First-principles data

When ordered Sr₃Si₀.₅Ge₀.₅O (space group Imm2) is calculated with HSE06, the calculated electronic band gap is 0.61 eV.
We ran HSE06 on B4N3As (space group P3m1) (+2.4% biaxial strain in the (0001) plane, other dimensions held) and found that its calculated electronic band gap is 0.00 eV.
We ran r²SCAN0 on ordered In₀.₅Ga₀.₅As₀.₂₅P₀.₇₅ (space group R3m) and found that its calculated electronic band gap is 1.61 eV.
We ran OFR2 on In₃LiP₂Se₂ (space group P-4m2) and found that its calculated electronic band gap is 1.08 eV.
We ran HSE06 on Zr₄Lu (space group I4/m) and found that its calculated electronic band gap is 0.00 eV.
We ran N12 on CuTiB (space group Cmcm) and found that its calculated electronic band gap is 0.00 eV.
When RbCsSe (space group P4/nmm) is calculated with r²SCAN, the calculated electronic band gap is 2.32 eV.
When ZnBa₂Si (space group R3m) is calculated with HSE06, the calculated electronic band gap is 0.00 eV.
We ran LDA on AgAu₅ (space group P4/mmm) and found that its calculated electronic band gap is 0.00 eV.
We ran HSE06 on Tl₃FBr₂ (space group Immm) and found that its calculated electronic band gap is 2.46 eV.
When Mg₃N₂ (space group R-3c) (uniaxially strained by +1% along [0001]) is calculated with DD-PBE0, the calculated electronic band gap is 2.36 eV. When unstrained Mg3N2 (anti-bixbyite, Ia-3) is measured, the band gap is 2.8 eV.
We ran HSE06 on Ga₄V₂Mg (space group I4/mmm) and found that its calculated electronic band gap is 0.00 eV.
We ran DD-PBE0 on ordered Mg₀.₂₅Cd₀.₂₅Zn₀.₅S (space group I-42m) (uniaxially strained by +0.75% along [110]) and found that its calculated electronic band gap is 3.50 eV.
When Ag3CuNi2Sn2 (space group Amm2) is calculated with LAK, the calculated electronic band gap is 0.00 eV.
We ran HSE06 on ordered Hf₁.₅Zr₀.₅CN (space group P4mm) (at the lattice parameters of Hf₃TiC₂N₂) and found that its calculated electronic band gap is 0.00 eV.
When Nowotny–Juza MgLiAs is calculated with HSE06, the calculated electronic band gap is 1.96 eV.
We ran GW (G0W0@PBEsol) on BiSCl (space group P6₃mc) and found that its calculated electronic band gap is 2.29 eV. When BiSCl (Pnma) is measured, the band gap is 1.89 eV (experimental value quoted from Springer Materials).
When Pb₇Se₅Te₂ (space group R-3m) is calculated with HSE06, the calculated electronic band gap is 0.80 eV.
When Bi2SbS (space group R-3m) is calculated with MS-B86bl, the calculated electronic band gap is 0.00 eV.
We ran HSE06 on KN3 (space group R-3m) and found that its calculated electronic band gap is 5.39 eV.
We ran HSE12 on BiYNa₂O₄ (space group P2/m) (at p = 2.5 GPa) and found that its calculated electronic band gap is 3.47 eV.
When InBa₅ (space group P4/mmm) is calculated with r²SCAN, the calculated electronic band gap is 0.00 eV.
When Ga₂Cu₄Y (space group I4/mmm) is calculated with HSE06, the calculated electronic band gap is 0.00 eV.
We ran HSE12s on half-Heusler TiPtGe (space group F-43m) (at 15 GPa) and found that its calculated electronic band gap is 1.64 eV.
We ran HSE06 on Cu₄ScMg (space group F-43m) (uniaxially strained by -2% along [111]) and found that its calculated electronic band gap is 0.00 eV.
We ran B3LYP on ScNaSe2 (space group R3m) and found that its calculated electronic band gap is 2.78 eV.
When ZrAuInCl₆ (space group P3m1) is calculated with LDA, the calculated electronic band gap is 1.65 eV.
We ran LAK on AlCuBaSi₂ (space group I-4m2) and found that its calculated electronic band gap is 0.00 eV.
We ran B3PW91 on AgCu2PS4 (space group Pmn21) (-0.8% biaxial strain in the (001) plane) and found that its calculated electronic band gap is 2.79 eV.
When YMg₂Si₂ (space group P4/mmm) (+1.6% biaxial strain in (001), no Poisson relaxation) is calculated with HSE06, the calculated electronic band gap is 0.00 eV.
When SnOsNbLi (space group F-43m) is calculated with HSE06, the calculated electronic band gap is 0.90 eV.
When Na₃TeF (space group Pm-3m) is calculated with GW (G0W0@LDA), the calculated electronic band gap is 3.82 eV.